Calculated properties

tetragonal As$_{5}$Ca$_{8}$Se (I$\bar{4}$, tetragonal); DFT-LDA; density of states N(E) averaged over approximately E$_{F}$ ± 0.4 eV 0.498 states/eV per atom
Li2RhGa (F-43m); r²SCAN; unit cell dimension a 5.940 Å; crystal density 5.912 g/cm³; mean nearest-neighbour distance 2.572 Å; average distance d$_{avg}$ from Ga to the 8 nearest atoms 2.572 Å; vs measured: a = 6.032 Å (diffraction)
K2CdCl4 (C2/m), (100) surface, 17.2 Å film; GGA-PBEsol; electron affinity 2.32 eV
tetragonal Mn-Fe-Al compound MnFeAl (P4/nmm, tetragonal); r²SCAN (remark: doubtful); bulk elastic modulus 118 GPa
monoclinic Ca-Mg-Zn compound CaMg$_{3}$Zn (P2$_{1}$/m, monoclinic); r2SCAN+D3(BJ); density of states N(E) averaged over approximately E$_{F}$ ± 0.2 eV 0.476 states/eV per atom
rhombohedral CKNO (R3m, rhombohedral), Si at the N position, 1 in every 16 substituted; HSE; total magnetization of the cell 1 Bohr magnetons; largest local spin magnetic moment μ$_{spin}$ 0.178 Bohr magnetons
hexagonal tungsten monophosphide (WP) (P$\bar{6}$m2, hexagonal); vdW-DF2; calculated energy gap 0.00 eV; vs measured: WP (Pnma): band gap 0 eV (a metal, no gap)
La2CuSi (R3m), neutral O interstitial, 32-atom cell; HSE; density of states N(E) averaged over approximately E$_{F}$ ± 0.4 eV 0.540 states/eV per atom
Pd2GeSi (P21), (100) surface, 9.8 Å film; r2SCAN+rVV10 (remark: doubtful: it includes the strain energy of another functional's geometry); surface energy γ 0.92 J/m²
NaO2Br (P21/c); GGA-PBEsol; cell volume per atom 16.7 Å³/atom
tetragonal Ta$_{2}$Se (tantalum selenide) (P4/nmm, tetragonal), Ge at the Ta position (13-fold site), 1 in every 16 substituted; rev-vdW-DF2; density of states N(E) averaged over approximately E$_{F}$ ± 0.4 eV 0.492 states/eV per atom
tetragonal MgMnGe (magnesium manganese germanide) (P4/nmm, tetragonal), (100) slab, d$_{slab}$ = 9.6 Å; DFT-LDA; net spin moment 0.83 μB/atom